First-principles data

DFT-PBE predicts that CoCuAl2 in Pmc21 has a DOS near E$_F$ (about ±0.2 eV) of 0.430 states/eV per atom. DFT-PBE gives Mg$_6$SSe$_4$Te in P3m1 a mass per unit volume of 3.138 g/cc, an average nearest-neighbor distance ⟨d$_{NN}$⟩ of 2.584 Å, an a-axis length of 4.280 Å, a c of 20.73 Å and an average nearest-neighbor distance at the 4-coordinate Mg site of 2.614 Å. WC gives HgZn3S2Se2 in Amm2 a cell volume per atom of 22.9 Å³/atom. DFT-PBEsol gives Ni6AuCu2Sn3 in Immm (+2% biaxial strain in the (100) plane) a longest Cu bond length in the first coordination shell of 2.852 Å and a strain perpendicular to the (100) plane of -2.091 %. DFT (r2SCAN) predicts that NaCl-type MnTe (remark: not the ground state) has a magnetization M of 2.50 Bohr magnetons per atom. SCAN predicts that RhW in P$\bar{6}$m2 has a formation energy of -0.05 eV per atom. DFT-PBEsol gives Sc2Cl3Br3 in Pm (remark: doubtful) an a-axis length of 8.775 Å and a c of 8.941 Å. DFT (r2SCAN) gives CdSe$_3$Zn$_2$ in P6$_3$mc a cell volume per atom of 24.7 Å³/atom. AM05 predicts that Pd$_3$Rb$_2$Se$_4$ in Fddd has a computed bandgap energy of 0.91 eV. DFT-PBEsol predicts that SnO in Fm-3m has a G$_{VRH}$ of 23.53 GPa, a Hill-averaged Young's modulus of 65.75 GPa, an elastic modulus C$_{11}$ of 166.6 GPa, an elastic modulus C$_{12}$ of 76.54 GPa, an elastic modulus C$_{44}$ of 14.76 GPa and a Hill-averaged Poisson ratio of 0.397. revPBE gives BaFe2ZrO6 in P4/mmm a magnetization M of 0.52 Bohr magnetons per atom. PET-OMat-S (machine-learned potential) gives Al$_2$LaPrSi$_2$ in Imm2 a formation energy of -0.66 eV per atom. WC predicts that AlBiO$_3$ in R$\bar{3}$c (remark: doubtful: it includes the strain energy of another functional's geometry) has a formation energy of -2.13 eV per atom. DFT-PBEsol gives LiRh$_2$Ti in Fm$\bar{3}$m a formation energy of -0.61 eV per atom. DFT-PBEsol gives GeSnTe$_2$ in Fd$\bar{3}$m a mass per unit volume of 6.533 g/cc, an average nearest-neighbor distance ⟨d$_{NN}$⟩ of 3.014 Å and an a-axis length of 12.20 Å. DFT (LDA) predicts that S$_2$Sn in I$\bar{4}$2d (-4.5% equibiaxial strain in (100)) has a c of 9.964 Å, a mass per unit volume of 4.236 g/cc, an average nearest-neighbor distance ⟨d$_{NN}$⟩ of 2.385 Å, a smallest first-neighbour distance of sulfur of 2.384 Å, a longest S bond length in the first coordination shell of 2.388 Å and a strain perpendicular to the (100) plane of 4.963 %. Measurements on unstrained S2Sn (berndtite, P-3m1) find a density of 4.5 g/cm³ (synthetic). PET-OMat-S (machine-learned potential) predicts that Co$_4$HfSi$_4$Zr in C2/m (under biaxial strain of -2.4% in the (001) plane, other dimensions fixed) has a strain energy of 21.67 meV per atom and a ⟨σ$_∥$⟩ (tension positive) of -11.42 GPa. DFT (r2SCAN) gives a two-dimensional structure of MoNbSe$_4$ a work function of 5.63 eV. DFT (LDA) gives AuCuSn$_2$ in P$\bar{3}$m1 (-1.5% axial strain in the [0001] direction) a computed bandgap energy of 0.00 eV. DFT-PBE predicts that CaGaGeH in P3m1 (+1% equibiaxial strain in (0001)) has a lowest zone-center optical phonon frequency (negative if imaginary) of 130.7 1/cm. DFT-PBEsol gives AuO$_2$ in P4$_2$/mnm (remark: doubtful: it includes the strain energy of another functional's geometry) an E − E(Cmcm) of -110.3 meV per atom. revPBE gives CoPd2Mn in Cm a magnetization M of 1.59 Bohr magnetons per atom. DFT-PBEsol gives NaS in Fm$\bar{3}$m a DOS near E$_F$ (about ±0.2 eV) of 1.792 states/eV per atom, a mean Fermi velocity ⟨v$_F$⟩ of 2.117 10⁵ m/s and an E − E(P63/mmc) of 561.3 meV per atom. DFT (LDA) predicts that GeNi$_4$Si$_3$ in R3 has a DOS near E$_F$ (about ±0.2 eV) of 0.331 states/eV per atom. PET-OMAD-S+D3(BJ) (machine-learned potential) predicts that Ag$_3$AuI$_4$ in P3m1 (-1.5% equibiaxial strain in (0001)) has a strain energy of 2.563 meV per atom and a ⟨σ$_∥$⟩ (tension positive) of -0.993 GPa. PBE+U predicts that CdMnO$_7$Ta$_2$ in Ima2 has a cell volume per atom of 13.0 Å³/atom. hybrid DFT (HSE06) gives β-Mg$_2$Si a computed bandgap energy of 0.58 eV. Experiment gives it a band gap of 0.78 eV (anti-fluorite). DFT (LDA) gives MgS$_4$Zn$_3$ in R3m a formation energy of -1.05 eV per atom. DFT-PBEsol gives AlCuIn in Fmmm an a-axis length of 5.077 Å, a unit cell dimension b of 8.851 Å, a c of 9.030 Å, a mass per unit volume of 6.723 g/cc and an average nearest-neighbor distance ⟨d$_{NN}$⟩ of 2.637 Å. HSE06@PBE predicts that Br$_4$CaCd in P2/m has a computed minimum direct energy gap of 4.138 eV. DFT-PBEsol predicts that Al$_3$Sc$_2$Ta$_2$ in P6/mmm (+0.5% equibiaxial strain in (0001)) has a DOS near E$_F$ (about ±0.2 eV) of 0.587 states/eV per atom, a strain energy of 0.677 meV per atom and a ⟨σ$_∥$⟩ (tension positive) of 1.394 GPa. DFT (LDA) predicts that wurtzite CdTe in P6$_3$mc (remark: without LO-TO splitting) has a highest optical phonon frequency at Γ of 153 1/cm. As measured, CdTe (F-43m) has a highest zone-centre phonon of 141 cm⁻¹ (Raman scattering).